Simulation summary

- AlIn6As4Sb3 [R3m]: HISS theoretical gap between filled and empty levels 0.132 eV
- sillimanite (Al2SiO5), Fe substituting for Al (Fe(Al)) (6-fold site), site fraction 1/8: HSE06 hybrid DFT theoretical widest gap near the Fermi level 3.837 eV, theoretical gap between filled and empty levels 3.837 eV, net spin moment of the cell 5 μB, largest spin moment on one atom 4.185 μB [experiment: undoped Al2SiO5 (Pnma): band gap = 9.1 eV (single crystal, XPS valence edge plus core-level electron energy loss onset)]